Computed values

When magnesium carbodiimide (MgCN2) (R-3m) is calculated with r2SCAN0, the volume is 11 Å³ per atom.
We ran r2SCAN+U on magnesium metavanadate (MgV2O6) (Pbcn) and found that its volume is 13 Å³ per atom. Experimentally, MgV2O6 (C2/m) has a volume of 11.28 Å³/atom (diffraction).
We ran r²SCAN on Re25Cd4 (I-43m) (no spin) and found that its volume is 15 Å³ per atom.
When V3WO10 (Pm) is calculated with r²SCAN, the volume is 13 Å³ per atom.